monoclinic Sr3Ca3CoCu2Al3 (Cm), at 0.5 GPa; HSE06 hybrid DFT; density of states within about 0.4 eV of the Fermi energy: 0.711 states/eV per atom
trigonal SrYPt2Ga2 (P-3m1); SOGGA; density of states within about 0.2 eV of the Fermi energy: 0.554 states/eV per atom
WPt (Amm2); AM05 (remark: doubtful: it includes the strain energy of another functional's geometry); ΔHf: -0.2 eV per atom
monoclinic LuScTa2O8 (C2); HSE06 hybrid DFT; calculated E_gap: 5.5 eV
cubic LiNbRhIn (F-43m); GGA-PBEsol (remark: doubtful); ε(0): 40
TaP (I41md), -0.8% biaxial strain in the (001) plane; AM05; calculated E_gap: 0.0 eV [observed: unstrained TaP (I41md): band gap 0 eV (metallic, no gap)]
CdSiGeO5 (C2/c); GGA-PBEsol; directionally averaged hole effective mass (harmonic mean): 2.460 m0
tetragonal CaMg2Zn3 (P4/mmm); MACE-MPA-0 (machine-learned potential); softest optical mode frequency at q = 0 (negative if unstable): 77.48 cm^-1
stannite-type AZTS, +1.5% biaxial strain in the (001) plane, other dimensions held; BEEF-vdW (remark: without LO-TO splitting); highest Γ-point phonon frequency: 301 cm^-1
tetragonal Mo2Ag2Cu (I4mm), at 4 GPa; GGA-PBEsol; softest optical mode frequency at q = 0 (negative if unstable): 86.30 cm^-1
monoclinic ordered In0.5Ga0.5S0.25Se0.75 (Pm); PET-OMat-S+D3(BJ) (machine-learned potential); polycrystalline shear modulus in the Voigt-Reuss-Hill approximation: 17.30 GPa; Hill-averaged Young's modulus: 43.53 GPa; Poisson's ratio (Voigt–Reuss–Hill average): 0.258
hexagonal dilithium peroxide (P-6m2), +3% shear strain between [0001] and [11-20]; GGA-PBEsol (remark: without LO-TO splitting); highest Γ-point phonon frequency: 838 cm^-1 [observed: unstrained LiO (P63/mmc): highest zone-centre phonon 790 cm⁻¹ (powder, Raman)]